compound & space group & method & result & measured \\
\hline
α-Fe$_2$O$_3$ & - & revPBE & spin moment of Fe 3.40 μB & ordered moment 4.9 μB (α, for Fe) \\
Ba3Bi2TeO9 & P-3c1 & vdW-DF2 & volume 17.9 Å³ per atom & volume 16.41 Å³/atom (diffraction) \\
BaNd2Ti3O10 & P21/m & RPBE & volume 13.8 Å³ per atom & volume 12.99 Å³/atom (diffraction) \\
Li$_2$PbGeS$_4$ & #121 & HSE06, corrected for spin-orbit coupling & formation energy -0.86 eV per atom & - \\